With DFT (PBE), we obtain for α-Si3N4 (space group P31c) (+1% biaxial strain in the (0001) plane) a calculated energy gap of 4.5 eV. Experimentally, unstrained Si3N4 (P31c) has an optical gap of 5.6 eV (powder, diffuse reflectance edge).

With DFT (PBE), we obtain for GeHf2O6 (space group C2) a crystal density of 4.565 g/cc, an average nearest-neighbor distance of 1.843 Å, a lattice parameter along the a axis of 9.894 Å, a length of lattice vector b of 6.039 Å, a cell parameter along the c axis of 6.404 Å and a β (conventional cell) of 92.14 deg.